{"compound": "InPd2Sr2", "space_group": "C2/c, No. 15", "system": "ε_[001] = +1.6%, uniaxial", "method": "DFT-r2SCAN", "lattice constant a [Å]": 10.40, "lattice constant b [Å]": 6.022, "lattice constant c [Å]": 8.491, "density [g/cm³]": 6.472, "mean distance to the nearest neighbour [Å]": 2.941, "shortest distance from Sr to its first shell of neighbours [Å]": 3.194, "measured": "InPd2Sr2 (C2/c): a = 10.487, b = 6.035, c = 8.306 Å (Crystal structure determination, on the paper's own axes)"}
{"compound": "Ni4ZrAs2", "space_group": "P4_2/mnm, No. 136", "system": "under biaxial strain of -1% in the (001) plane", "method": "DFT-PBEsol", "lattice constant a [Å]": 6.922, "lattice constant c [Å]": 3.756, "density [g/cm³]": 8.781, "mean distance to the nearest neighbour [Å]": 2.385, "shortest distance from Zr to its first shell of neighbours [Å]": 2.771, "longest distance from Zr to its first shell of neighbours [Å]": 3.112}
{"compound": "Al2CuAg", "space_group": "P-6m2, No. 187", "system": "under biaxial strain of -0.5% in the (0001) plane", "method": "DFT-PBEsol", "lattice constant a [Å]": 2.835, "lattice constant c [Å]": 8.413, "density [g/cm³]": 6.389, "mean distance to the nearest neighbour [Å]": 2.609, "shortest distance from Ag to its first shell of neighbours [Å]": 2.782, "longest distance from Ag to its first shell of neighbours [Å]": 2.835}
{"compound": "MoHfO5", "space_group": "Pm, No. 6", "system": "ε_[100] = -3%, uniaxial", "method": "DFT-PBE", "lattice constant a [Å]": 3.845, "lattice constant b [Å]": 3.801, "lattice constant c [Å]": 6.661, "density [g/cm³]": 6.115, "mean distance to the nearest neighbour [Å]": 1.891, "shortest distance from Mo to its first shell of neighbours [Å]": 1.768}